Simulation summary

Zr2Ir [I4/mcm], ε_biax = +0.5% in the (001) plane | LDA | volume per atom 19.3 Å3/atom
LaPbAlNbO6 [F-43m], ε_biax = +2% in the (111) plane | PBE | volume per atom 12.6 Å3/atom
In2GaSb3 [P3m1] | PET-OMat-S (machine-learned potential) | volume per atom 34.4 Å3/atom
Zr3NbTi4Si8 [Pmm2], +2.4% biaxial strain in the (010) plane | PET-MAD-S 1.6 (machine-learned potential) | volume per atom 16.7 Å3/atom
MnFePdNi5 [P4/mmm] | PBEsol | volume per atom 11.4 Å3/atom
Cd3SeTe2 [P3m1] | PET-OMAD-S (machine-learned potential) | volume per atom 32.1 Å3/atom
TiMoAl4 [Amm2] | PBE | volume per atom 15.5 Å3/atom
Al2TeS [Fmmm], at 1 GPa | r2SCAN | volume per atom 24.8 Å3/atom
InBP2 [R3m], ε_biax = -2% in the (0001) plane | PBE | volume per atom 17.9 Å3/atom
orthorhombic NiGe | RPBE | volume per atom 14.1 Å3/atom [experiment: volume = 13.40 Å³/atom (diffraction)]
A15 Ti3Au, ε_biax = +1% in the (001) plane | PET-MAD-S 1.6 (machine-learned potential) | volume per atom 16.8 Å3/atom [experiment: unstrained Ti3Au (Pm-3n): volume = 16.54 Å³/atom (diffraction)]
Ca2TiSnO6 [P4/mmm] | PBEsol | volume per atom 12.2 Å3/atom
ordered In0.75Ga0.25 [Cmmm], ε_biax = -3% in the (100) plane | PET-OMat-S (machine-learned potential) | volume per atom 24.9 Å3/atom
Pd2CuSn [P-6m2] | PET-OMat-S (machine-learned potential) | volume per atom 18.3 Å3/atom
CaV2As2 [P-3m1] | LDA | volume per atom 18.4 Å3/atom
Co2RuAl [Fm-3m] | PBEsol | volume per atom 12.0 Å3/atom
ordered MgS0.5Se0.5 [Ima2] | PET-OMat-S (machine-learned potential) | volume per atom 25.0 Å3/atom
fluorite-type LuH2, ε_biax = -2% in the (001) plane | r2SCAN | volume per atom 10.2 Å3/atom [experiment: unstrained LuH2 (Fm-3m): volume = 10.62 Å³/atom (diffraction)]
CsCu2Cl3 [Cmcm] | PET-OMAD-S (machine-learned potential) | volume per atom 25.6 Å3/atom [experiment: volume = 26.32 Å³/atom (diffraction)]
Hg2AuBi [F-43m] | PBE | volume per atom 24.7 Å3/atom
MnBi2Te4 [R-3m] | rev-vdW-DF2 | volume per atom 31.5 Å3/atom [experiment: volume = 31.69 Å³/atom (diffraction)]
Zn3GeO4 [R3m] | r²SCAN+rVV10 | volume per atom 12.1 Å3/atom
cubic SrTiO3 | PET-OMAD-S (machine-learned potential) | volume per atom 11.8 Å3/atom [experiment: volume = 11.91 Å³/atom (diffraction)]
Fe2PtNi5 [Pmm2] | PET-OMat-S (machine-learned potential) | volume per atom 11.7 Å3/atom